CrNiAs (P-62m) by LDA → net magnetic moment 0.97 μB per atom [observed: net moment = 0.37 μB/atom (at 4.2 K, from magnetisation, by an Arrott plot, on a polycrystal)]
Y₂ScInN₄ (R3m) by PET-MAD-S 1.6+D3(BJ) (machine-learned potential) → formation energy -1.60 eV per atom
MnFeNi₂ (Pmmm), -1.5% (010) biaxial strain by MACE-MPA-0 (machine-learned potential) → volume 11.4 Å³ per atom
InGaMgO₄ (R3m) by PW91 → computed band gap 2.18 eV
KSrBr3 (P4/mbm) by PBE+D3+SOC → mean electron effective mass 0.37 electron masses
Cd₃Ta (I4/mmm), at p = 8 GPa by optB88-vdW → volume 18.8 Å³ per atom
Ba₂SrTi₃O₉ (Pmm2) by rigid-ion Morse (force field) (remark: doubtful; without LO-TO splitting) → highest zone-center phonon frequency 698 cm⁻¹
L12-ordered Fe₃Pt, +2% biaxial strain parallel to (001), zero out-of-plane strain by PBE → lowest optical phonon at the zone centre (negative if imaginary) 111.9 cm⁻¹
Hf₃V₂Se₈Te₂ (P3m1) by PBE+D3(BJ) → density of states within about 0.4 eV of the Fermi level 0.482 states/eV per atom, spin polarisation near the Fermi level 55.08 %, largest spin moment on one atom 1.335 μB
MgZn₃O₄ (P3m1) by PBEsol+D3 → computed band gap 1.32 eV [observed: MgZn3O4 (alloy, P63mc): band gap = 3.83 eV (film, optical absorption)]
SnSiO₄ (P2), +2% axial strain in the [010] direction by mBJ → mean electron effective mass 0.67 electron masses
MgZnO₂ (P3m1), -1% axial strain in the [1-100] direction by RPBE → energy relative to the unstrained cell 0.507 meV/atom, uniaxial stress, positive in tension -1.200 GPa
La₃FeAl₂O₉ (P4/mmm) by SevenNet-0 (machine-learned potential) → shear modulus (Hill average) 98.33 GPa, Young's modulus (Hill average) 249.9 GPa, elastic constant C11 307.2 GPa, elastic constant C12 116.5 GPa, elastic constant C13 120.7 GPa, elastic constant C33 306.7 GPa
L21 LuAu₂In, +3% (001) biaxial strain by r²SCAN → density of states within about 0.2 eV of the Fermi level 0.374 states/eV per atom, mean Fermi velocity 9.052 10⁵ m/s, energy relative to the unstrained cell 6.483 meV/atom, mean in-plane stress, positive in tension 2.084 GPa
SnPtS2Se2 (P3m1), +1.12% shear strain between [11-20] and [0001] by PBE0@PBE → computed band gap 1.22 eV
Zn₂SSe (P3m1) by Stillinger-Weber (force field) → volume 21.3 Å³ per atom
SnPb4Ge5 (Imm2) by vdW-DF-cx → computed band gap 0.00 eV
β-magnesium arsenide by PBEsol → hole mass (harmonic mean over directions) 0.166 m_e, shear modulus (Hill average) 26.00 GPa, Young's modulus (Hill average) 67.68 GPa, elastic constant C11 101.7 GPa, elastic constant C12 48.66 GPa
HfReS₂Se₂ (P3m1), +1.5% (0001) biaxial strain by PBE+D3(BJ) → volume 21.1 Å³ per atom
ZrCrN₂ (P-3m1) by PET-OMat-S (machine-learned potential) (remark: not the ground state) → bulk modulus 216 GPa
CoPd (C2/m), -1% (100) biaxial strain by PBE → longest distance from Co to its first shell of neighbours 3.012 Å, strain normal to the (100) plane 0.768 %
VN (vanadium mononitride) (P6₃/mmc), -3% (0001) biaxial strain by r²SCAN → density of states within about 0.2 eV of the Fermi level 0.338 states/eV per atom, mean Fermi velocity 3.229 10⁵ m/s, energy relative to the unstrained cell 34.75 meV/atom, mean in-plane stress, positive in tension -22.89 GPa
InGaP2 (Pmc21) by PET-OMat-S+D3(BJ) (machine-learned potential) → volume 22.8 Å³ per atom
CrSBr (chromium sulfur bromide) (Pmmn) by r2SCAN+rVV10 → volume 22.2 Å³ per atom
GdMn2Sb2 (P-3m1) by MACE-MPA-0 (machine-learned potential) (remark: without LO-TO splitting) → highest zone-center phonon frequency 171 cm⁻¹
Cd4Zn2S3Se3 (P3m1) by Stillinger-Weber (force field) → lowest optical phonon at the zone centre (negative if imaginary) 39.28 cm⁻¹
HfZrNb₂Se₈, ultrathin sheet by PBEsol → density of states within about 0.2 eV of the Fermi level 0.437 states/eV per atom
CoPd₃Ni₂ (Amm2), +3% (001) biaxial strain by PBEsol → lattice constant a 4.426 Å, lattice constant b 2.723 Å, lattice constant c 13.10 Å, density 10.43 g/cm³, mean distance to the nearest neighbour 2.512 Å, shortest distance from Pd to its first shell of neighbours 2.503 Å
Sn5Si3 (R3m) by GFN1-xTB (tight binding) → shear modulus (Hill average) 19.71 GPa, Young's modulus (Hill average) 53.49 GPa, elastic constant C11 91.92 GPa, elastic constant C12 49.84 GPa, elastic constant C13 45.11 GPa, elastic constant C33 96.42 GPa
SrNiSnH (P4/nmm), -2.4% (100) biaxial strain by vdW-DF2 → density of states within about 0.2 eV of the Fermi level 0.345 states/eV per atom
Ga₃AlN₄ (P3m1), +2% [0001] uniaxial strain, lateral dimensions fixed by PET-OMat-S (machine-learned potential) → energy relative to the unstrained cell 5.000 meV/atom, uniaxial stress, positive in tension 6.963 GPa
Sr₂PbSnO₆ (I4/m), at p = 6 GPa by mBJ → computed band gap 2.18 eV